Computed values

[r²SCAN] TiCrSb2, slab cut parallel to the (10-10) plane, ≈14 Å thick, Sb → P substitution at the outermost Sb sites (remark: doubtful): density of states within about 0.2 eV of the Fermi level = 0.463 states/eV per atom, spin polarisation near the Fermi level = -3.72 %, largest spin moment on one atom = 2.983 μB
[PET-MAD-S 1.6 (machine-learned potential)] ordered KCl0.6Br0.4 (C2/m): bulk modulus = 17 GPa
[HSE03] ordered In0.5Al0.5N (P3m1), (0001) biaxial strain ε∥ = +1.5%, ordered-cell indexing: calculated widest gap near the Fermi level = 1.787 eV, calculated gap between filled and empty levels = 1.787 eV; vs experiment: In0.5Al0.5N (alloy, wurtzite, P63mc): optical gap = 2.56 eV (film, sputtered on sapphire, degenerate n-type 10^20-10^21 cm-3, Burstein-Moss shifted)
[GGA-PBEsol] Hf6C5 (C2/m): density of states within about 0.4 eV of the Fermi level = 0.231 states/eV per atom
[GGA-PBE] (100)-oriented Mg4PdZn surface (C2/m), slab thickness = 15.1 Å: calculated band gap = 0.00 eV
[GGA-PBEsol] GeSi3C3Sn (P3m1), point defect V_{Si}^0 (site 3 of 3), 32-atom cell, chemical potentials of the pure elements: defect formation energy = 4.01 eV
[HSE06@PBE] (010)-oriented Au2O3 surface (Fdd2), slab thickness = 6.4 Å (remark: doubtful: the step to a band edge, which was taken from another method's bands, may not hold here): electron affinity = 6.47 eV
[r2SCAN+rVV10] Tl2O (R-3m), 2D sheet, 1L: electron affinity = 3.86 eV
[GGA-PBEsol] (010)-oriented MgAl5 surface (C2/m), slab thickness = 7.3 Å: surface energy = 1.04 J/m2
[PBE+D3(BJ)] δ-GaSe, 2D sheet, 2-layer stack: ionization energy = 5.49 eV; vs experiment: GaSe (P-6m2): ionisation energy = 5.4 eV (ultraviolet photoemission in ultrahigh vacuum)
[LDA] TaMoSe4 (Cm), 2D sheet, 2-layer stack: work function = 5.82 eV
[r²SCAN] ZnAlGaSe4 (I-4), point defect In_{Ga}, on 1 of 5 sublattice sites: calculated widest gap near the Fermi level = 2.451 eV, calculated gap between filled and empty levels = 2.451 eV
[Stillinger-Weber (force field)] W3TeS5, 2D sheet (remark: doubtful: the cell and its end members may not have kept one structure): energy of mixing from WTe2 and WS2 as such sheets = 30.39 meV/atom
[GGA-PBE] (10-10)-oriented RhCo2 surface (P-3m1), slab thickness = 6.8 Å: net moment = 1.44 μB/atom
[GGA-PBE] (11-20)-oriented ordered Ga0.25Al0.75N surface (R-3m), slab thickness = 5.8 Å: electron affinity = 4.40 eV
[GGA-PBEsol] Th2Ga (I4/mcm), (100) surface, 11.2 Å film (remark: doubtful): density of states within about 0.2 eV of the Fermi level = 1.238 states/eV per atom
[GGA-PBE] alpha-Al2O3, point defect Zr_{Al}, on 1 of 16 sublattice sites: lattice constant a = 4.872 Å, lattice constant c = 13.24 Å, mean distance from the doped site to its 6 nearest neighbours = 2.141 Å, change in volume per atom = 3.447 %
[GGA-PBE] rock-salt TiC (Fm-3m), (001) surface, 13.0 Å film: mean distance to the nearest neighbour = 2.126 Å, distance between the film's outermost nuclei = 10.91 Å, shortest distance between two atoms = 2.078 Å
[PET-MAD-S 1.6+D3(BJ) (machine-learned potential)] Bi2Sb4Se6Te3 (C2/m), 2D sheet, 2-layer stack: cleavage energy = 0.35 J/m2
[r2SCAN+D3(BJ)-ATM] ordered SnS0.25Se1.75 (Pm), 2D sheet, 2-layer stack: calculated smallest direct gap = 1.109 eV
[LAK] ordered Hf0.5Zr0.5Mo2 (F-43m), point defect V_{Mo}^0, 24 atoms/cell: density of states within about 0.4 eV of the Fermi level = 0.722 states/eV per atom
[HSE] TiSi2O6 (C222), point defect N_{O} (next to 2 Si), 16.7% N doping: calculated widest gap near the Fermi level = 2.166 eV, calculated gap between filled and empty levels = 2.142 eV, net spin moment of the cell = 1 μB, largest spin moment on one atom = 0.534 μB
[GGA-PBE] Heusler Co2MnGa (Fm-3m), (110) surface, 4.0 Å film: surface energy = 1.99 J/m2
[GGA-PBEsol] (111)-oriented Sr2CoH6 surface (Fm-3m), slab thickness = 12.9 Å: work function = 1.22 eV